Task: estimate the PET-OMat-S (machine-learned potential) result for tetragonal BiFeO₂S [P4mm, no. 99].
Answer: volume 17 Å³ per atom

Q: What does MACE-MPA-0 (machine-learned potential) give for HfZrNb2O8 [C222]?
A: The volume is 14 Å³ per atom.

Task: estimate the MACE-MPA-0 (machine-learned potential) result for CuAlCr4S8 [F-43m] (+0.5% biaxial strain in the (111) plane).
Answer: volume 18 Å³ per atom

Q: What does PET-OMat-S (machine-learned potential) give for monoclinic Pd₃Cd₃Sb₂ [Pm, no. 6] (biaxial ε∥ = +1%, (010) plane)?
A: The volume is 21 Å³ per atom.

Task: estimate the GGA-PBEsol result for rhombohedral Ni₄AuCuSn₂ [R3̄m, no. 166].
Answer: volume 14 Å³ per atom

Task: estimate the SevenNet-0+D3(BJ) (machine-learned potential) result for monoclinic HfPtS₄ [P2/m, no. 10] (biaxial ε∥ = +1.5%, (100) plane).
Answer: volume 19 Å³ per atom

Task: estimate the MACE-MPA-0 (machine-learned potential) result for rhombohedral Ta₂MoCo₉ [R3m, no. 160] (biaxial ε∥ = -0.8%, (0001) plane).
Answer: volume 12 Å³ per atom

Task: estimate the PET-OMat-S+D3(BJ) (machine-learned potential) result for monoclinic ordered Hf₀.₅Ti₀.₅O₂ [P2₁, no. 4].
Answer: volume 11 Å³ per atom

Task: estimate the GGA-PBE result for monoclinic Sc₅AlN₆ [C2/m, no. 12] (biaxial ε∥ = +1%, (001) plane).
Answer: volume 11 Å³ per atom

Q: What does LDA give for orthorhombic ordered W₀.₂₅Mo₀.₇₅Te₂ [Pmm2, no. 25]?
A: The volume is 24 Å³ per atom.

Task: estimate the MEAM (force field) result for hexagonal close-packed lithium.
Answer: volume 21 Å³ per atom
Experiment gives Li (P63/mmc) a volume of 21.34 Å³/atom (78 K, diffraction).

Task: estimate the PET-OMat-S+D3(BJ) (machine-learned potential) result for wolframite indium niobate.
Answer: volume 12 Å³ per atom
Measurements on it find a volume of 11.96 Å³/atom (diffraction).

Task: estimate the SevenNet-0 (machine-learned potential) result for TiWC [P3m1] (-2% biaxial strain in the (10-10) plane).
Answer: volume 13 Å³ per atom

Q: What does rigid-ion Morse (force field) give for cubic perovskite calcium stannate [Pm3̄m, no. 221]?
A: The volume is 13 Å³ per atom.
As measured, it has a volume of 12.28 Å³/atom (diffraction).

Q: What does vdW-DF-cx give for Ga3P2N [Cmc21] (+0.8% uniaxial strain along [001])?
A: The volume is 17 Å³ per atom.

Q: What does GGA-PBEsol give for Mg4MnO5 [I4/mmm] (+2% biaxial strain in the (001) plane)?
A: The volume is 10 Å³ per atom.

Task: estimate the GGA-PBEsol result for hexagonal sodium antimonide [P6₃/mmc, no. 194].
Answer: volume 29 Å³ per atom
Experiment gives it a volume of 29.48 Å³/atom (diffraction).

Q: What does PET-OMat-S (machine-learned potential) give for monoclinic Ge₆S₃Se₂Te [P2/m, no. 10]?
A: The volume is 23 Å³ per atom.

Q: What does GGA-PBEsol give for cubic SrMgHfTiO₆ [F4̄3m, no. 216] (pressure: 4 GPa)?
A: The volume is 12 Å³ per atom.

Task: estimate the GGA-PBEsol result for layered perovskite strontium pyroniobate [Cmc2₁, no. 36].
Answer: volume 14 Å³ per atom
Experimentally, it has a volume of 13.58 Å³/atom (diffraction).

Task: estimate the PET-OMat-S (machine-learned potential) result for monoclinic PdNi₃SiGe₃ [Pm, no. 6].
Answer: volume 14 Å³ per atom

Task: estimate the GGA-PBE result for trigonal Zn₃SSeTe [P3m1, no. 156] (biaxial ε∥ = -1.5%, (0001) plane).
Answer: volume 24 Å³ per atom

Task: estimate the GGA-PBEsol result for hexagonal TaZrN₂ [P6̄, no. 174].
Answer: volume 12 Å³ per atom

Q: What does r²SCAN give for Na2PdI6 [I4/mmm]?
A: The volume is 37 Å³ per atom.

Q: What does GGA-PBEsol give for La4FeCo3Si4 [I-42m]?
A: The volume is 19 Å³ per atom.

Q: What does EAM (force field) give for Fe [I4/mmm] (+2.4% biaxial strain in the (001) plane) (remark: doubtful: it relaxed to a cell whose proportions differ from the given one's by over 8%)?
A: The volume is 11 Å³ per atom.
Experimentally, unstrained Fe (Im-3m) has a volume of 11.70 Å³/atom (8 K, diffraction).

Task: estimate the LDA result for triclinic ordered Sb₂Se₀.₅Te₂.₅ [P1, no. 1].
Answer: volume 30 Å³ per atom

Q: What does GGA-PBEsol give for TaNbSb2 [Imm2]?
A: The volume is 21 Å³ per atom.

Task: estimate the MACE-MPA-0+D3(BJ) (machine-learned potential) result for trigonal ordered GaSe₀.₅S₀.₅ [P3̄m1, no. 164].
Answer: volume 24 Å³ per atom

Q: What does PET-OMAD-S (machine-learned potential) give for hexagonal Sr₆GaP₅ [P6₃/mcm, no. 193]?
A: The volume is 31 Å³ per atom.

Q: What does BKS (force field) give for orthorhombic tridymite (SiO2) [C2221] (+1% biaxial strain in the (001) plane)?
A: The volume is 15 Å³ per atom.
Measurements on unstrained SiO2 (C2221) find a volume of 15.08 Å³/atom (diffraction).

Task: estimate the LDA result for γ-ZrH [P42/mmc] (at 3 GPa).
Answer: volume 12 Å³ per atom
When ZrH (P42/mmc) at ambient pressure is measured, the volume is 13.01 Å³/atom (diffraction).